{"formula": "CGe₃Si₆Sn₂", "sg": "C2, monoclinic", "case": "-0.8% isotropic strain within the (001) plane", "xc": "HISS", "theoretical energy gap [eV]": 0.74}
{"formula": "Ti-Nb-Au compound TiNbAu", "sg": "P4/nmm, tetragonal", "xc": "HISS+SOC", "theoretical energy gap [eV]": 0.00}
{"formula": "silver aluminum sulfide (AgAlS₂)", "sg": "P3m1, trigonal", "xc": "LDA", "theoretical energy gap [eV]": 1.58, "experimental value": "AgAlS2 (I-42d): band gap 3.19 eV (single crystal, 300 K, thermoreflectance)"}
{"formula": "copper tin telluride (Cu₂SnTe₃)", "sg": "Imm2, orthorhombic", "case": "4.5 GPa", "xc": "PBEsol", "theoretical energy gap [eV]": 0.00}
{"formula": "Al₂AsIn₂P₃", "sg": "P3m1, trigonal", "xc": "HSE06", "theoretical energy gap [eV]": 1.75}
{"formula": "Sr-Mg-Ag-Sn compound SrMgAgSn₂", "sg": "I-4m2, tetragonal", "case": "+1.5% uniaxial deformation along [001]", "xc": "HSE06", "theoretical energy gap [eV]": 0.00}
{"formula": "AsNa₂Se₄Tl", "sg": "I-42m, tetragonal", "xc": "PBEsol", "theoretical energy gap [eV]": 1.22}
{"formula": "cobalt aluminum silicide (Co₂AlSi)", "sg": "P4/mmm, tetragonal", "xc": "LDA (VWN)", "theoretical energy gap [eV]": 0.00}
{"formula": "AlGa₂NP₂", "sg": "Imm2, orthorhombic", "case": "-1% isotropic strain within the (001) plane", "xc": "revPBE0", "theoretical energy gap [eV]": 1.80}
{"formula": "cubic Li3Bi", "sg": "Fm-3m", "xc": "HSE06@PBE", "theoretical energy gap [eV]": 0.81, "experimental value": "band gap 0.7 eV (thermal gap)"}
{"formula": "Ni-Au compound NiAu₃", "sg": "C2/m, monoclinic", "xc": "HSE06", "theoretical energy gap [eV]": 0.00}
{"formula": "Ag-Sn compound Ag₃Sn", "sg": "I4/mmm, tetragonal", "xc": "HSE06", "theoretical energy gap [eV]": 0.00, "experimental value": "Ag3Sn (Pmmn): band gap 0 eV (a metal, no gap)"}
{"formula": "MgHfN2", "sg": "R-3m", "case": "on the lattice of MgTiN2", "xc": "r²SCANh", "theoretical energy gap [eV]": 1.74}
{"formula": "BiNbO4", "sg": "C2", "case": "on the lattice of BiVO4", "xc": "HSE06", "theoretical energy gap [eV]": 4.84, "experimental value": "unstrained BiNbO4 (phase not stated): band gap 3.5 eV"}
{"formula": "Cd₄Mg₂SSe₄Te", "sg": "C2/m, monoclinic", "case": "(001) biaxial strain, ε_∥ = -2.25%, ε_⊥ = 0", "xc": "HSE06", "theoretical energy gap [eV]": 0.36}
{"formula": "S₂Se₃TeZn₆", "sg": "P1, triclinic", "case": "-0.75% uniaxial deformation along [001]", "xc": "mBEEF", "theoretical energy gap [eV]": 2.10}
{"formula": "titanium tin oxide (TiSnO₄)", "sg": "I-4m2, tetragonal", "xc": "HSE06", "theoretical energy gap [eV]": 3.93}
{"formula": "AlBP₂", "sg": "P-4m2, tetragonal", "case": "8 GPa", "xc": "WC", "theoretical energy gap [eV]": 0.38}
{"formula": "O₈PSr₃V", "sg": "R3m, rhombohedral", "case": "5 GPa", "xc": "PBEsol", "theoretical energy gap [eV]": 3.93}
{"formula": "sodium gallium indium fluoride (NaGaIn₂F₆)", "sg": "R-3m, rhombohedral", "xc": "DD-PBE0", "theoretical energy gap [eV]": 5.11}
{"formula": "zirconium manganese oxide (ZrMn₂O₆)", "sg": "P-31m, trigonal", "xc": "HSE06", "remark": "not the ground state", "theoretical energy gap [eV]": 3.54}
{"formula": "KNa2LaI6", "sg": "R3", "case": "+1% biaxial strain in the (0001) plane", "xc": "HSE06", "theoretical energy gap [eV]": 4.55}
{"formula": "NaAg2BiBrCl5", "sg": "P1", "xc": "evGW@r²SCAN", "theoretical energy gap [eV]": 5.16}
{"formula": "barium cadmium bismuth arsenide (Ba₄Cd₂BiAs₃)", "sg": "Cm, monoclinic", "xc": "HSE06", "theoretical energy gap [eV]": 0.58}